{"compound": "ZnTl3Cl5", "space_group": "I4/mcm", "method": "PBEsol", "theoretical density [g/cm^3]": 5.870, "average nearest-neighbor distance [Å]": 2.664, "lattice parameter a [Å]": 8.214, "length of lattice vector c [Å]": 14.35, "average first-shell bond length around the Tl site [Å]": 3.319}
{"compound": "TaInSr2O6", "space_group": "I4/m", "method": "HSE06@PBE", "theoretical direct gap E_g,dir [eV]": 6.056, "experiment": "TaInSr2O6 (P21/c): band gap 3.84 eV (powder, diffuse reflectance)"}
{"compound": "Al6RhCo", "space_group": "P-6m2", "method": "PET-OMat-S (machine-learned potential)", "C44 [GPa]": 46.88}
{"compound": "Ta3VO10", "space_group": "Pm", "system": "-1% uniaxial strain along [100]", "method": "r2SCAN", "volume [Å^3/atom]": 13.3}
{"compound": "CaFCl", "space_group": "F-43m", "method": "LDA", "theoretical density [g/cm^3]": 2.865, "average nearest-neighbor distance [Å]": 2.611, "lattice parameter a [Å]": 6.029, "Ca-site bond length averaged over the 8 nearest neighbours [Å]": 2.611}
{"compound": "ZrSiO4", "space_group": "P2", "method": "mBJ", "theoretical direct gap E_g,dir [eV]": 5.837}
{"compound": "AlLuSc2O6", "space_group": "P-6m2", "method": "r2SCAN", "lattice parameter a [Å]": 3.422, "length of lattice vector c [Å]": 11.78, "theoretical density [g/cm^3]": 5.392, "average nearest-neighbor distance [Å]": 2.007, "shortest Al–X distance (X in the first shell) [Å]": 1.798, "largest Al–ligand distance in the first coordination shell [Å]": 1.976}
{"compound": "SnSi2Ge3", "space_group": "Imm2", "system": "+1% strain applied along the [001] axis", "method": "GW (G0W0@PBE)", "theoretical energy band gap [eV]": 0.68}